DFT results

We ran PET-MAD-S 1.6 (machine-learned potential) on LaYAl₂O₆ in R32 (uniaxially strained by +2% along [0001], zero transverse strain) and found that its strain energy E_s is 4.893 meV atom⁻¹ and its σ (uniaxial, tension positive) is 7.285 GPa.
We ran PET-OMat-S (machine-learned potential) on FePdB₂ in Amm2 (-1.2% biaxial strain parallel to (001)) and found that its strain energy E_s is 2.115 meV atom⁻¹ and its mean in-plane normal stress in the tension-positive convention is -2.953 GPa.
We ran r2SCAN on Pb₂HfNbO₆ in P4/mmm (9 GPa) and found that its electronic density of states at the Fermi level N(E_F) is 0.400 states/eV per atom.
In the lab, unstrained LaCrGe3 (hexagonal perovskite, P63/mmc) shows an ordered moment of 1.4 μB (for Cr, 5 K, neutron powder diffraction). When LaCrGe₃ in P6₃/mmc (-2% biaxial strain parallel to (0001)) is calculated with r2SCAN+rVV10, the density of electronic states g(E) within roughly 0.2 eV on either side of the Fermi level is 0.372 states/eV per atom, the spin polarization near the Fermi level is 39.95 % and the largest atomic spin magnetic moment is 2.409 μ_B.
We ran rev-vdW-DF2 on WMoSe₃Te in P3m1 (remark: doubtful) and found that its electron effective mass is 0.76 m_0.
We ran PBE on PtPd₂NiSi₄ in Pm (ε_[010] = +0.75%, uniaxial) and found that its density of electronic states g(E) within roughly 0.2 eV on either side of the Fermi level is 0.296 states/eV per atom, its strain energy E_s is 0.194 meV atom⁻¹ and its σ (uniaxial, tension positive) is 0.682 GPa.
When Sr2ZrPbO6 in P4/mmm is calculated with PBEsol, the density is 6.489 g/cm3, the mean NN distance is 2.246 Å, the unit cell dimension a is 4.185 Å, the unit-cell parameter c is 8.322 Å and the average nearest-neighbor distance at the 6-coordinate Zr site is 2.075 Å.
When ScRe₂SiC in Cmcm is calculated with PET-OMat-S (machine-learned potential), the ΔE_f is -0.35 eV atom⁻¹.
When VI₂ in P3̄m1 is calculated with PET-OMat-S+D3(BJ) (machine-learned potential), the isotropic shear modulus μ (Hill approximation) is 14.96 GPa, the Hill-averaged Young's modulus is 36.96 GPa, the second-order elastic constant C11 is 66.13 GPa, the second-order elastic constant C12 is 15.61 GPa, the second-order elastic constant C13 is 10.25 GPa and the second-order elastic constant C33 is 26.54 GPa.
We ran PBEsol on Cd5S4Se in R3m (-0.8% biaxial strain in the (10-10) plane) (remark: doubtful: the differences between the cells may be largely numerical noise or rounding) and found that its electron effective mass is 0.10 m_0.
We ran PET-OMat-S (machine-learned potential) on SnGeS2 in Cm and found that its softest optical mode frequency at q = 0 (negative if unstable) is 74.13 cm⁻¹.
When K2NaCl3 in P-3m1 (+2.4% biaxial strain in the (0001) plane, other dimensions held) is calculated with PBE, the mean NN distance is 3.090 Å, the minimum distance from K to its nearest neighbors is 3.185 Å and the maximum first-shell K–neighbour separation r_max is 3.189 Å.